Calculated properties

Task: estimate the PBE result for rhombohedral SnMgN₂ (R3m) (under 5 GPa).
Answer: unit-cell parameter a 3.394 angstrom, length of lattice vector c 16.71 angstrom, crystal density 5.109 g/cm3, average nearest-neighbour interatomic distance 2.040 angstrom, shortest Sn nearest-neighbour distance 1.996 angstrom and distance from Sn to its farthest first-shell neighbor 2.135 angstrom

Task: estimate the PBEsol result for monoclinic AlSc₅N₆ (C2/m) ((001)-plane biaxial strain: -0.5%).
Answer: unit-cell parameter a 16.10 angstrom, unit-cell parameter b 3.104 angstrom, length of lattice vector c 5.425 angstrom, crystal density 4.353 g/cm3, average nearest-neighbour interatomic distance 2.176 angstrom and shortest N nearest-neighbour distance 2.119 angstrom

Task: estimate the PBEsol result for tetragonal ordered Hf₀.₂Zr₀.₈O₂ (I4/m).
Answer: unit-cell parameter a 7.997 angstrom, length of lattice vector c 5.058 angstrom, crystal density 7.222 g/cm3, average nearest-neighbour interatomic distance 2.183 angstrom, shortest O nearest-neighbour distance 2.178 angstrom and distance from O to its farthest first-shell neighbor 2.195 angstrom

Q: What does PBE give for beta-brass (ZnCu) (under 2.5 GPa)?
A: The unit-cell parameter a is 2.939 angstrom, the crystal density is 8.429 g/cm3, the average nearest-neighbour interatomic distance is 2.546 angstrom, the shortest Zn nearest-neighbour distance is 2.546 angstrom, the distance from Zn to its farthest first-shell neighbor is 2.546 angstrom and the relative volume variation is -1.985 %.
As measured, ZnCu (CsCl type (B2), Pm-3m) at ambient pressure has a = 2.951 Å. As measured, ZnCu (zhanghengite, Pm-3m) at ambient pressure has a density of 8.32 g/cm³ (calculated from X-ray cell).

Q: What does PBE give for orthorhombic Ni₂MnLa₃Si₇ (Amm2)?
A: The unit-cell parameter a is 4.265 angstrom, the unit-cell parameter b is 4.146 angstrom and the length of lattice vector c is 26.43 angstrom.

Task: estimate the PBEsol result for orthorhombic ZnSiO₃ (Imm2) ((010)-plane biaxial strain: +2%).
Answer: unit-cell parameter a 2.806 angstrom, unit-cell parameter b 10.72 angstrom, length of lattice vector c 5.985 angstrom, crystal density 5.218 g/cm3, average nearest-neighbour interatomic distance 1.849 angstrom and shortest O nearest-neighbour distance 1.794 angstrom
Experiment gives unstrained ZnSiO3 (ilmenite, R-3) a density of 5.253 g/cm³ (X-ray density, powder X-ray diffraction).

Task: estimate the r2SCAN result for cubic SnCoCu₂ (Fm3̄m) (under 2 GPa) (remark: doubtful: the run may have ended in a false, metastable or unconverged electronic or spin state).
Answer: unit-cell parameter a 5.995 angstrom, crystal density 9.396 g/cm3, average nearest-neighbour interatomic distance 2.596 angstrom, shortest Cu nearest-neighbour distance 2.596 angstrom and distance from Cu to its farthest first-shell neighbor 2.596 angstrom
Experiment gives SnCoCu2 (Cu2AlMn type (L21), Fm-3m) at ambient pressure a = 5.98 Å.

Task: estimate the PBEsol result for rhombohedral ordered LiTa₀.₅Nb₀.₅O₃ (R3̄) ((0001)-plane biaxial strain: -3%).
Answer: unit-cell parameter a 5.011 angstrom, length of lattice vector c 14.03 angstrom, crystal density 6.264 g/cm3, average nearest-neighbour interatomic distance 1.934 angstrom, shortest Li nearest-neighbour distance 1.924 angstrom and distance from Li to its farthest first-shell neighbor 1.924 angstrom

Task: estimate the PBEsol result for orthorhombic ordered Hf₀.₂₅Zr₀.₂₅Ti₀.₅O₂ (Imm2) ((001)-plane biaxial strain: +1.6%).
Answer: unit-cell parameter a 6.773 angstrom, unit-cell parameter b 6.786 angstrom, length of lattice vector c 6.116 angstrom, crystal density 5.830 g/cm3, average nearest-neighbour interatomic distance 1.969 angstrom and shortest Hf nearest-neighbour distance 2.072 angstrom

Task: estimate the r2SCAN result for rhombohedral W₂TaN₃ (R32) ((0001)-plane biaxial strain: +2%).
Answer: unit-cell parameter a 5.108 angstrom, length of lattice vector c 8.530 angstrom, crystal density 15.27 g/cm3, average nearest-neighbour interatomic distance 2.216 angstrom, shortest N nearest-neighbour distance 2.215 angstrom and distance from N to its farthest first-shell neighbor 2.223 angstrom

Task: estimate the PBEsol result for monoclinic CrNaO₂ (C2/m) ((001)-plane biaxial strain: -4.5%).
Answer: unit-cell parameter a 4.818 angstrom, unit-cell parameter b 2.846 angstrom, length of lattice vector c 5.724 angstrom, crystal density 4.735 g/cm3, average nearest-neighbour interatomic distance 2.049 angstrom and shortest Cr nearest-neighbour distance 1.968 angstrom

Task: estimate the r²SCAN+rVV10 result for rhombohedral Ge₃Bi₂Te₆ (R3m) ((0001)-plane biaxial strain: +0.5%).
Answer: unit-cell parameter a 4.265 angstrom, length of lattice vector c 64.32 angstrom, crystal density 6.890 g/cm3, average nearest-neighbour interatomic distance 2.944 angstrom, shortest Te nearest-neighbour distance 2.820 angstrom and distance from Te to its farthest first-shell neighbor 3.284 angstrom
As measured, unstrained Ge3Bi2Te6 (R3m) has a density of 7.15 g/cm³ (directly measured density). As measured, unstrained Ge3Bi2Te6 (R3m) has a = 4.273 Å (powder X-ray diffraction).

Q: What does rev-vdW-DF2 give for InBiS2 (P3m1) (at 1.5 GPa)?
A: The unit-cell parameter a is 4.592 angstrom, the length of lattice vector c is 7.514 angstrom, the crystal density is 4.694 g/cm3, the average nearest-neighbour interatomic distance is 2.666 angstrom, the shortest S nearest-neighbour distance is 2.526 angstrom and the distance from S to its farthest first-shell neighbor is 2.729 angstrom.

Q: What does PBEsol give for BaHfS3 (P3m1)?
A: The unit-cell parameter a is 4.433 angstrom, the length of lattice vector c is 7.177 angstrom, the crystal density is 5.602 g/cm3 and the average nearest-neighbour interatomic distance is 2.642 angstrom.

Q: What does PBEsol give for CuZn2GaS4 (I-42m) (+0.75% uniaxial strain along [001])?
A: The unit-cell parameter a is 5.309 angstrom, the length of lattice vector c is 10.67 angstrom, the crystal density is 4.332 g/cm3, the average nearest-neighbour interatomic distance is 2.290 angstrom, the shortest Ga nearest-neighbour distance is 2.291 angstrom and the distance from Ga to its farthest first-shell neighbor is 2.291 angstrom.
As measured, unstrained CuZn2GaS4 (I-42m) has a = 5.363, c = 10.587 Å (299 K, diffraction).

Q: What does r2SCAN give for tetragonal GeAs₂S₂Te₂ (I4̄m2)?
A: The unit-cell parameter a is 5.484 angstrom, the length of lattice vector c is 11.43 angstrom, the crystal density is 5.234 g/cm3 and the average nearest-neighbour interatomic distance is 2.685 angstrom.